Within rVV10, C₈H₉NSe in P1̄ is found to have a calculated bandgap of 1.89 eV.

Within r2SCAN0, Ba3OS2 in P-3m1 (P3m1 order with 33% unlike pairs) is found to have a calculated bandgap of 3.99 eV.

Within DFT-HSE06, Rb₄CdAs₂ in R3̄m (using the K₄CdAs₂ cell parameters) is found to have a calculated bandgap of 1.25 eV.

HfZrTa₆Ge₄ in Amm2 was studied in DFT-PBEsol, where its calculated bandgap equals 0.00 eV.

HgZnSeTe in Pmn2₁ (uniaxial ε_[100] = +1%, ε⊥ = 0) was studied in DFT-PBEsol, where its calculated bandgap equals 0.00 eV.

A-type Y2O3 in P-3m1 (-1.2% uniaxial strain along [1-100]) was studied in DFT-r2SCAN, where its calculated bandgap equals 4.70 eV. Experimentally, unstrained Y2O3 (Ia-3) has a band gap of 5.6 eV (approximate value).

Heusler MnCo₂Ge ((001) biaxial strain, ε = +1.5%) was studied in DFT-r2SCAN, where its calculated bandgap equals 0.00 eV. Experiment gives unstrained MnCo2Ge (L21 Heusler, Fm-3m) a band gap of 0 eV (metallic, no gap).

Within optB88-vdW, PdPt₃Se₈ in R3̄ ((0001) biaxial strain, ε = +0.8%) is found to have a calculated bandgap of 0.00 eV.

Within DFT-HSE06, SrFe₂Se₄ in I4/m is found to have a calculated bandgap of 0.00 eV.

Within DFT-PBEsol, Sc5MnPd4 in P4/mmm (spins ferromagnetic) is found to have a calculated bandgap of 0.00 eV.

W₇O₆F₃₀ in R3̄ (using the Te₇O₆F₃₀ cell parameters) was studied in DD-r2SCANH, where its calculated bandgap equals 6.37 eV.

Ba3Cu6SiGe2 in C2/m (C2/m order with 67% unlike pairs) was studied in DFT-PBEsol, where its calculated bandgap equals 0.00 eV.

manganese aluminium boride MAB phase ((100) biaxial strain, ε = -2.4%) was studied in HISS, where its calculated bandgap equals 0.00 eV. In experiments on unstrained Mn2AlB2 (Cmmm), the band gap is 0 eV (metallic, no gap).

Within DFT-r2SCAN, Hg2GeS4 in I-42m is found to have a calculated bandgap of 1.45 eV.

HfRhGe in Pnma was studied in PBEsol+DMFT, where its calculated bandgap equals 0.00 eV.

Ta₄Pd in I4/m was studied in DFT-HSE06, where its calculated bandgap equals 0.00 eV.

Within DFT-HSE06, Ta₆IrRh in Pm3̄ (using the Mo₆IrRh cell parameters) is found to have a calculated bandgap of 0.00 eV.

Ba2Li6In in P-3m1 (-3% uniaxial strain along [0001]) was studied in DFT-HSE06, where its calculated bandgap equals 0.00 eV.

Within r2SCAN50, AgAuS in P2₁/m is found to have a calculated bandgap of 2.87 eV.

Y₄Ir₃Au in P4/mmm (at p = 1.5 GPa) was studied in vdW-DF, where its calculated bandgap equals 0.00 eV.

Within r2SCAN+D3(BJ), nitrogen(IV) oxide in P1̄ is found to have a calculated bandgap of 2.84 eV.

C₈H₄N₂ in P2₁/c (at p = 3 GPa) was studied in evGW@r2SCAN, where its calculated bandgap equals 5.68 eV.

MgBePbSiAs4 in C2 was studied in rev-vdW-DF2, where its calculated bandgap equals 0.17 eV.

Sc₂V₂AsP₃O₁₆ in Cm (NM calculation) was studied in DFT-r2SCAN, where its calculated bandgap equals 0.00 eV.

MoPbO₂ in P3m1 was studied in DFT-HSE06, where its calculated bandgap equals 0.00 eV.

CuZr in R3̄m was studied in DFT-PBEsol, where its calculated bandgap equals 0.00 eV.

Fe₅NiSi₂ in P4̄m2 was studied in DFT-r2SCAN, where its calculated bandgap equals 0.00 eV.

Within GW (G0W0@r2SCAN), La₂PbI₂ in R3̄m is found to have a calculated bandgap of 0.60 eV.

IrSbSe in P2₁/c (using the IrSbTe cell parameters) was studied in TM (remark: doubtful: the gap is so narrow that the bands may be crossed or inverted), where its calculated bandgap equals 0.14 eV.

L21 ZrCo₂Ga ((001) biaxial strain, ε = -2%) was studied in DFT-PBEsol, where its calculated bandgap equals 0.00 eV.

Within MN12-SX, K₂MgCl₂I₂ in I4/mmm (at p = 1 GPa) is found to have a calculated bandgap of 4.94 eV.

Within DFT-PBEsol, AgZnF₃ in Pm3̄m is found to have a calculated bandgap of 1.25 eV.